Calculated properties

FeSi-type cobalt monosilicide, under biaxial strain of -4.5% in the (001) plane by WC -> average volume per atom 10.1 Å³ per atom
rutile-type vanadium(II) fluoride, under biaxial strain of +0.5% in the (001) plane by PBE+U -> average volume per atom 13.4 Å³ per atom [measured: unstrained VF2 (P42/mnm): volume 12.44 Å³/atom (diffraction)]
Fe2Lu [Fd-3m] by GGA-PBEsol -> lattice parameter along the a axis 7.009 angstrom, ρ 11.06 g/cm³, mean nearest-neighbour (NN) spacing 2.621 angstrom [measured: a = 7.217 Å]
SnInAg6 [Pmm2], under biaxial strain of +1.5% in the (100) plane by r²SCAN -> electronic DOS in a window of about ±0.2 eV centered on the Fermi energy 0.290 states/eV per atom
CaZnO2 [P-4m2], +0.75% biaxial strain in the (001) plane by rigid-ion Morse (force field) (remark: doubtful: it relaxed to a cell whose proportions differ from the given one's by over 8%) -> average volume per atom 12.7 Å³ per atom
α-zinc sulfate by GGA-PBEsol -> average volume per atom 11.4 Å³ per atom [measured: volume 11.48 Å³/atom (diffraction)]
BaSnHf2O6 [P4/mmm] by HSE06@PBE -> calculated E_g^dir 4.332 eV
AgBiF4 [Cmmm] by PET-MAD-S 1.6 (machine-learned potential) -> softest optical mode frequency at q = 0 (negative if unstable) -62.61 1/cm
Fe2Co [Fmmm] by MACE-MPA-0 (machine-learned potential) -> average volume per atom 11.7 Å³ per atom
inverse trirutile Mn2TeO6 [P4_2/mnm], -1% [110] uniaxial strain by GGA-PBEsol -> average volume per atom 10.4 Å³ per atom
rubidium dichromate (Rb2Cr2O7) [C2/c], +1.5% [010] uniaxial strain by LDA -> calculated E_g^dir 2.669 eV
Ga3Ir2La2Sb3 [Cm], +2% biaxial strain in (001), no Poisson relaxation by GGA-PBE -> mean nearest-neighbour (NN) spacing 2.684 angstrom, shortest Ir nearest-neighbour distance 2.456 angstrom, maximum distance from Ir to its first-shell neighbors 2.628 angstrom
Al2Ni [P-3m1] by GGA-PBEsol -> ρ 4.628 g/cm³, mean nearest-neighbour (NN) spacing 2.452 angstrom, lattice parameter along the a axis 2.776 angstrom, lattice constant c 6.055 angstrom, average of the 6 shortest interatomic distances from the Ni site 2.452 angstrom
ordered InTe0.5Se0.5 [P4/mmm], at p = 3 GPa by LDA (remark: doubtful: the k-mesh, or the interpolation on it, may be too coarse) -> electronic DOS in a window of about ±0.2 eV centered on the Fermi energy 0.534 states/eV per atom, average band velocity magnitude at E_F 6.412 10⁵ m/s
AgSe [C2/c] by LAK -> calculated band gap E_g 0.00 eV
Sr2LiCBr [P4/mmm] by GGA-PBE -> formation enthalpy -0.38 eV atom⁻¹
ordered PtGe0.5Si0.5 [Pmc2_1] by GGA-PBE -> ρ 12.62 g/cm³, mean nearest-neighbour (NN) spacing 2.450 angstrom, lattice parameter along the a axis 3.699 angstrom, lattice parameter b 6.080 angstrom, lattice constant c 5.743 angstrom, average of the 10 shortest interatomic distances from the Pt site 2.738 angstrom
CoRh [R-3m], at p = 8 GPa by r²SCAN -> electronic DOS in a window of about ±0.2 eV centered on the Fermi energy 1.028 states/eV per atom, average band velocity magnitude at E_F 4.211 10⁵ m/s, electron spin polarization in an energy window around E_F -60.31 %, largest single-site spin moment (m_max) 2.086 μB
BST50 (BaSrTi2O6) [P4mm], under biaxial strain of -1.6% in the (001) plane by PBE0+D3(BJ)-ATM -> calculated band gap E_g 4.13 eV [measured: Ba0.5Sr0.5TiO3 (alloy, Pm-3m): optical gap 3.05 eV (film, spin-coated at 5500 rpm on Si(100), annealed 850 C, reflectance Tauc plot)]
VTiSiGe [Pm] by PET-MAD-S 1.6 (machine-learned potential) -> Hill shear modulus 48.60 GPa, Hill-averaged Young's modulus 129.9 GPa, Hill-averaged Poisson ratio 0.337, polycrystalline longitudinal sound velocity 5.854 km s⁻¹, aggregate shear-wave velocity V_S 2.906 km s⁻¹, Debye temperature Θ_D from the average sound velocity 399.1 K
LiSbSe2 [R-3m] by PBE+D3 -> harmonic mean of the directional hole effective masses 0.693 m_0, Hill shear modulus 27.46 GPa, Hill-averaged Young's modulus 67.98 GPa, C11 90.00 GPa, C12 25.80 GPa
lithium tantalate (LiTaO3) [R-3c], at p = 8 GPa by GGA-PBEsol -> harmonic mean of the directional hole effective masses 0.705 m_0
Co3Ni2Si10 [Immm] by GGA-PBE -> average volume per atom 13.0 Å³ per atom
HfSeTe, two-dimensional (2D) nanosheet, biaxial strain ε_∥ = +1.2% by SevenNet-0 (machine-learned potential) -> energy relative to the unstrained structure 1.706 meV/atom, avg. in-plane σ_2D (tension > 0) 0.511 N/m